Calculated properties

Formula  Symmetry  Case  Functional  Remark  Result  experiment
Ba2PdGe3  Fmmm  -  r²SCAN  -  volume per atom 27 A^3/atom  -
Cu2ZrSn  #194  interstitial oxygen atom (O_i)  r²SCAN  -  O binding energy (one added atom) 2.30 eV; effective volume of one added oxygen atom 13.2 Å3; change in total magnetization of the cell upon insertion of one O atom 0.00 μ_B  -
BaRhAgH6  F-43m  -  r²SCAN  -  magnetization M 0.0 μB per atom  -
Li8TaNb7O24  #146  -  at 0 K, r2SCAN  -  max. clamped EO coefficient r_ij 26.83 pm/V; maximum n³r (clamped) 281.0 pm/V; highest ratio of constant-strain n³r to relative permittivity along the field 10.70 pm/V  -
Ba3Y4O9  #155  -  r2SCAN+rVV10  -  heat of formation -3.5 eV/atom  -
NiPt4  #87  -  r²SCAN  -  mass density 19.16 g/cc; energy above the convex hull of competing phases 35 meV per atom; cohesion energy 5.50 eV/atom; total density of states (TDOS) at E_F 1.18 per eV per atom  -
rhombohedral perovskite lanthanum chromite  -  -  r2SCAN+U  -  mass density 6.75 g/cc; energy above the convex hull of competing phases -125 meV per atom  LaCrO3 (perovskite, Pnma): density = 6.74 g/cm³
Ag2BeSnTe4  I-4  (114) surface  r2SCAN+rVV10  perhaps lowered by a distortion  E_surf 0.5 J/m²  -
CaGe(PO4)2  #15  -  r²SCAN  -  volume per atom 12 A^3/atom  volume = 11.48 Å³/atom (293 K, diffraction)
CsAuSnSe3  #12  -  r2SCAN+rVV10  -  magnetization M 0.0 μB per atom  -
HgCd2O3  R-3m  -  r²SCAN  -  heat of formation -1.0 eV/atom  -
Cd8Zn23CrTe32  #111  -  r2SCAN+rVV10  -  K_0 49 GPa  -